{"formula": "Tl2RbBS3", "sg": "P21/m", "xc": "r2SCAN+rVV10", "dn_avg/dP [10⁻³ per GPa]": 73.96, "max. AOFM for longitudinal acoustic waves [10⁻¹⁵ s³/kg]": 272.9, "maximum n⁷p²/(ρv) for Brillouin scattering [10⁻⁹ m² s/kg]": 3737.5}
{"formula": "potassium iron(II) fluoride (KFeF3)", "sg": "Cmmm", "xc": "r2SCAN+U", "enthalpy of formation [eV/atom]": -2.79}
{"formula": "CsLaHg2Cd2", "sg": "P-3m1", "xc": "r2SCAN meta-GGA", "cell volume per atom [A^3/atom]": 34.0}
{"formula": "Li2NaSb", "sg": "Fm-3m", "xc": "r2SCAN+rVV10", "crystal density [g cm⁻³]": 3.38, "energy relative to competing phases [meV per atom]": -15, "cohesion energy [eV/atom]": 2.49}
{"formula": "RhCuZn2", "sg": "I4/mmm", "xc": "anisotropic Eliashberg theory in PBEsol", "superconducting critical temperature Tc (anisotropic Migdal–Eliashberg) [K]": 0.0}
{"formula": "CaCuAs", "sg": "P63/mmc", "xc": "r2SCAN meta-GGA", "dω/dP of the highest-frequency Γ-point mode [cm⁻¹ per GPa]": 4.88, "Gruneisen parameter of the highest-frequency Gamma-point phonon": 1.30, "pressure coefficient of the highest-frequency Raman mode [cm⁻¹ per GPa]": 5.61, "lowest Grüneisen coefficient of Brillouin-zone-centre vibrations with frequencies exceeding 50 cm⁻¹": -0.96, "hydrostatic bulk modulus [GPa]": 67, "highest zone-centre vibrational wavenumber excluding the longitudinal-optical (LO) shift [cm^-1]": 250}
{"formula": "YLaO2I2", "sg": "P4mm", "xc": "r2SCAN+D4", "cell volume per atom [A^3/atom]": 25.4}
{"formula": "LiGe", "sg": "I4mm", "observed": "LiGe (I41/a): volume = 17.23 Å³/atom (293 K, diffraction)", "xc": "r2SCAN meta-GGA", "cell volume per atom [A^3/atom]": 17.0}
{"formula": "LiCaBi", "sg": "Pnma", "xc": "r2SCAN meta-GGA", "crystal density [g cm⁻³]": 5.44, "energy relative to competing phases [meV per atom]": -80, "cohesion energy [eV/atom]": 2.95}
{"formula": "wurtzite silver iodide", "xc": "r2SCAN+rVV10", "calculated Kane parameter Ep for the transition across the lowest direct bandgap [eV]": 3.86}
{"formula": "SnPbMg2Ba", "sg": "P4/nmm", "xc": "r2SCAN+rVV10", "enthalpy of formation [eV/atom]": -0.56}
{"formula": "BiMg2CsH2", "sg": "P-3m1", "xc": "r2SCAN+rVV10 with independent particles and r2SCAN+rVV10's gap, where absorption reaches 1 per μm", "remark": "by direct transitions alone, 0.15 eV above the indirect gap", "optical absorption edge taken at α = 1 μm⁻¹ [eV]": 1.85}
{"formula": "WTaN", "sg": "P4/nmm", "xc": "optB86b-vdW", "magnetic moment per atom [Bohr magnetons per atom]": 0.00}
{"formula": "MoNb2TiN4", "sg": "P-6m2", "xc": "DFT-LDA", "enthalpy of formation [eV/atom]": -1.41}
{"formula": "Bi2Ti2CsO", "sg": "P4/mmm", "xc": "r2SCAN+rVV10", "crystal density [g cm⁻³]": 7.08, "energy relative to competing phases [meV per atom]": -14, "cohesion energy [eV/atom]": 4.36, "D(EF) [per eV per atom]": 0.32}
{"formula": "Tl3Sr", "sg": "Pm-3m", "case": "species: O2", "xc": "r2SCAN meta-GGA", "energy release (−ΔE) on reactive uptake of O2 [eV per molecule]": 9.22, "first-step O2 uptake by mass [%]": 2.3}
{"formula": "ScHgCsSe3", "sg": "Cmcm", "xc": "r2SCAN meta-GGA", "remark": "without LO-TO splitting", "highest Γ-point phonon frequency [cm^-1]": 241}
{"formula": "Ag4SrNa", "sg": "F-43m", "xc": "PBEsol with the coupling to phonons", "γ [mJ/(mol K²)]": 7.89}
{"formula": "TlSe-type In0.5Ga0.5Te", "xc": "r2SCAN+rVV10", "width of the spectral range with hyperbolic behavior [eV]": 0.00, "C* value in CIELAB colour space": 5, "L* colour parameter": 74, "CIE a*": 0.00, "yellowness (b*)": -5, "fraction of incident solar radiation absorbed by a flat surface [%]": 57}
{"formula": "MoLu6Sb2", "sg": "P-62m", "xc": "r2SCAN+rVV10, from the Fermi surface", "average plasma frequency ωp [eV]": 1.11}
{"formula": "neodymium dititanate (Nd2Ti2O7)", "sg": "P21", "observed": "static permittivity = 36.5 (ceramic, at 9.1 GHz)", "xc": "r2SCAN meta-GGA", "static dielectric constant κ": 37.1}
{"formula": "Sn2GaRbO6", "sg": "C2/m", "xc": "an optimally tuned hybrid with spin-orbit coupling", "calculated band gap [eV]": 5.11}
{"formula": "Ti2CN", "sg": "P4/mmm", "xc": "r2SCAN meta-GGA", "enthalpy of formation [eV/atom]": -1.50}
{"formula": "strontium hydride chloride (SrHCl)", "sg": "P4/nmm", "xc": "HSE06 hybrid DFT", "calculated band gap [eV]": 5.04}